K6CSe (P-6m2, #187) was studied in PBEsol, where its volume equals 34.5 Å³ per atom.
Measurements on Si2N2O (Cmc21) find a volume of 11.70 Å³/atom (diffraction). Si2N2O (Cmc21) was studied in PBE, where its volume equals 12.2 Å³ per atom.
In experiments on unstrained Au2Pb (Fd-3m), the volume is 20.75 Å³/atom (diffraction). Within EAM (force field), hunchunite (Au2Pb) (biaxially strained by +2% in the (001) plane) is found to have a volume of 21.3 Å³ per atom.
Within LDA, Ti5Nb2N7 (C2/m, #12) (C2/m atomic arrangement with 38% mixed pairs) is found to have a volume of 9.5 Å³ per atom.
Within MACE-MPA-0 (machine-learned potential), Zn2NF (P-4m2) (at 5 GPa) is found to have a volume of 13.8 Å³ per atom.
Measurements on Mo3Ga (Pm-3n) find a volume of 15.11 Å³/atom (300 K, diffraction). Within PBEsol, A15 Mo3Ga is found to have a volume of 14.8 Å³ per atom.
Within SevenNet-l3i5 (machine-learned potential), Ga3CeO4 (Amm2) (at 15 GPa) is found to have a volume of 11.7 Å³ per atom.
PtPdGeSi (Pmn21, #31) (+1% axial strain in the [001] direction) was studied in SevenNet-0 (machine-learned potential), where its volume equals 16.0 Å³ per atom.
Within r2SCAN, AgGaSTe (Fmmm, #69) (under 1 GPa) is found to have a volume of 22.3 Å³ per atom.
Within PET-OMat-S (machine-learned potential), FePd (R-3m) is found to have a volume of 13.9 Å³ per atom.
Within PBEsol, VW (Cmmm, #65) is found to have a volume of 14.4 Å³ per atom.
Within PBE, TiSnSi2O8 (Immm, #71) is found to have a volume of 9.8 Å³ per atom.
In experiments on unstrained ZnS (F-43m), the volume is 19.09 Å³/atom (diffraction). zinc-blende ZnS (F-43m) (+2% uniaxial strain along [111]) was studied in PET-MAD-S 1.6 (machine-learned potential), where its volume equals 19.8 Å³ per atom.
Ge2Bi2Te5 (Cm, #8) (biaxially strained by +1.6% in the (001) plane) was studied in PBE, where its volume equals 34.4 Å³ per atom.
antifluorite Rb2Te (Fm-3m) was studied in PBE, where its volume equals 53.1 Å³ per atom.
Y2MnO4 (Cmce, #64) was studied in PBE+U, where its volume equals 13.8 Å³ per atom.
Within PBE, Sn3CdZnSe5 (Cm, #8) is found to have a volume of 26.1 Å³ per atom.
Experimentally, unstrained CeO2 (Fm-3m) has a volume of 13.18 Å³/atom (298 K, diffraction). Within PBE+D3, ceria (ceric oxide) (Fm-3m, #225) (biaxially strained by +0.5% in the (001) plane) is found to have a volume of 13.5 Å³ per atom.
Within MACE-MPA-0+D3(BJ) (machine-learned potential), GeSiO4 (Imm2, #44) is found to have a volume of 19.0 Å³ per atom.
TiZrO4 (Cmmm, #65) was studied in SevenNet-0 (machine-learned potential), where its volume equals 12.0 Å³ per atom.
Within PBEsol, GeSn4 (R-3m, #166) (+1.2% axial strain in the [010] direction) is found to have a volume of 32.6 Å³ per atom.
Within SevenNet-0 (machine-learned potential), HfSi2O6 (C222, #21) (under 12 GPa) is found to have a volume of 15.4 Å³ per atom.
WTa3S2Se6 (P3m1, #156) was studied in rVV10, where its volume equals 21.8 Å³ per atom.
Within PET-OMat-S (machine-learned potential), CdHgTe2 (P3m1) is found to have a volume of 36.7 Å³ per atom.
Within r2SCAN, Ti4CoAlN2 (P-6m2, #187) is found to have a volume of 12.3 Å³ per atom.
When BaFCl (P4/nmm) at ambient pressure is measured, the volume is 23.25 Å³/atom (diffraction). Within LDA, BaFCl (F-43m, #216) (under 2 GPa) is found to have a volume of 24.5 Å³ per atom.
In the lab, HfO2 (P21/c) shows a volume of 11.53 Å³/atom (diffraction). HfO2 (P42/nmc) was studied in PBE, where its volume equals 11.3 Å³ per atom.
When ZnSe (P63mc) is measured, the volume is 22.39 Å³/atom (diffraction). Within LDA, wurtzite zinc monoselenide is found to have a volume of 21.5 Å³ per atom.
TiTaNbC3 (P-3m1, #164) (P-3m1 atomic arrangement with 0% mixed pairs) was studied in optB88-vdW, where its volume equals 10.9 Å³ per atom.
Within rev-vdW-DF2, MnCl2 (manganous chloride) (C2/m, #12) is found to have a volume of 22.1 Å³ per atom.
Within PW91, KCuCl2 (P4/mmm, #123) is found to have a volume of 24.5 Å³ per atom.
When unstrained NbAs (I41md) is measured, the volume is 17.39 Å³/atom (diffraction). NbAs (niobium monoarsenide) (I41md, #109) (biaxially strained by -1% in the (110) plane) was studied in PBEsol, where its volume equals 16.9 Å³ per atom.